First-principles data

When Cs2SnCl6 (Fm-3m) is measured, the optical gap is 4.66 eV (diffuse reflectance). We ran hybrid DFT (HSE06) on vacancy-ordered double perovskite Cs2SnCl6 [Fm-3m] and found that its computed band gap is 3.94 eV.
We ran DFT (r2SCAN) on Pb3ZnGe5O14 [P321, #150] and found that its net magnetic moment is 0.00 μB/atom.
In the lab, YCl3 (C2/m) shows a formation enthalpy of -1018 kJ/mol (298.15 K, solution calorimetry in hydrochloric acid). We ran r2SCAN+D4 on YCl3 (yttrium chloride) [C2/m, #12] and found that its formation energy is -2.67 eV/atom.
When the Ce-Os compound Ce2Os [I4/mmm, #139] is calculated with DFT (PBE), the volume is 21.4 Å³/atom.
We ran hybrid DFT (HSE06) on NbO2Br [Cmcm, #63] and found that its computed least direct gap is 2.01 eV.
We ran DFT (PBE) on the Pd-Zn-Ga-Al compound Pd4ZnGa2Al [P4/mmm, #123] and found that its net magnetic moment is 0.00 μB/atom.
We ran r2SCAN+rVV10 on TlICl [I4/mmm, #139] and found that its volume is 35.7 Å³/atom.
When ScNbO4 (scandium niobium oxide) [I-4, #82] is calculated with DFT (r2SCAN), the net magnetic moment is 0.00 μB/atom.
We ran DFT (r2SCAN) on the Er-Ni-Pb compound Er2Ni2Pb [Cmmm, #65] and found that its volume is 20.1 Å³/atom.
When MoS2: monolayer MoS2 with 3 O added, structure 8e96b4 is calculated with PBEsol, the energy from the start is -1.78 eV.
We ran r2SCAN+rVV10 on the (105) surface of SrPd2Ge2 (strontium palladium germanide) [I4/mmm, #139] and found that its surface energy is 1.14 J/m2.
We ran r2SCAN+rVV10 on PbSn2S6 (lead tin sulfide) [P-31m, #162] and found that its formation energy is -0.37 eV/atom.
When the (10-11) surface of RaPtP (radium platinum phosphide) [P-6m2, #187] is calculated with DFT (r2SCAN), the surface energy is 0.55 J/m2.
When the Ba-Ac-Ag compound BaAcAg2 [P21/m, #11] is calculated with DFT (r2SCAN), the formation energy is -0.25 eV/atom.
When AlGeSe [P-3m1, #164] is calculated with r2SCAN+D4, the volume is 24.3 Å³/atom.
When the La-Nd-Th-Al compound LaNdThAl6 [P-6m2, #187] is calculated with DFT (r2SCAN) (remark: 4f levels left out), the computed band gap is 0.00 eV.
Experiment gives FeTe2 (Pnnm) a volume of 21.44 Å³/atom (diffraction). When FeTe2 (iron telluride) [Pa-3, #205] is calculated with r2SCAN+rVV10, the volume is 23.6 Å³/atom.
When the (10-12) surface of Tm-Cu-Pb compound TmCuPb [P63mc, #186] is calculated with DFT (r2SCAN) (remark: on the Cu side of (10−12), nearest to Cu), the energy of CH4's fragments side by side in r2SCAN is -1.05 eV.
We ran DFT (r2SCAN) on H(i) in Lu-Mg-Ni-Cd compound Lu2MgNiCd [P4mm, #99] and found that its binding energy of one added H atom is 0.47 eV, its volume that one added H atom takes up is 2.0 Å³ and its change of the cell's net moment with one H atom added is 0.00 μB.
When the (103) surface of BaRh2P2 [I4/mmm] is calculated with DFT (r2SCAN), the surface energy is 0.80 J/m2.
When H(i) in KLuSnO4 (potassium lutetium tin oxide) [Pnma, #62] is calculated with a hydrogen-like model (on r2SCAN+rVV10's band mass) (remark: a hydrogen-like estimate), the defect's donor level by HSE06, below the conduction-band bottom is 0.05 eV and the defect's deepest level by HSE06, from the nearer band edge is 0.05 eV.
We ran r2SCAN+rVV10 on AgTi2TaS6 (silver titanium tantalum sulfide) [P-31m, #162] and found that its net magnetic moment is 0.00 μB/atom.
When Zr2AlN [P63/mmc] is calculated with r2SCAN+rVV10, the formation energy is -1.24 eV/atom.
When the (110) surface of LiSrPtSb (lithium strontium platinum antimonide) [F-43m, #216] is calculated with DFT (r2SCAN), the work function is 2.15 eV.
We ran hybrid DFT (HSE06) on Ba3Ta6Si4O26 [P-62m, #189] and found that its computed band gap is 4.65 eV.
When pyrochlore La2Ce2O7 is calculated with DFT (r2SCAN), the net magnetic moment is 0.00 μB/atom.
When NaYTiO4 (sodium yttrium titanium oxide) [P4/nmm, #129] is calculated with hybrid DFT (HSE06), the computed least direct gap is 3.73 eV.
We ran r2SCAN+rVV10 on the Ba-Au compound BaAu2 [P6/mmm, #191] and found that its density is 10.66 g/cm³, its cohesive energy is 4.06 eV/atom and its states at Fermi level is 0.28 per eV per atom.
We ran DFT (r2SCAN) on the (001) surface of Sr-Th-Au compound SrTh3Au2 [P4/mmm, #123] and found that its surface energy is 0.87 J/m2.
We ran DFT (r2SCAN) on Li3SbO4 [P2/c] and found that its formation energy is -2.02 eV/atom.
We ran r2SCAN+rVV10 on the (11-20) surface of Th-Pt compound ThPt5 [P6/mmm, #191] and found that its surface energy is 1.94 J/m2.
We ran LDA on the cation-first AlSb/AlGa3Sb4 interface with AlGa3Sb4 under +0.9% strain (remark: positive if it keeps its carrier in the second material) and found that its valence band offset is 0.319 eV and its conduction band offset is 0.771 eV.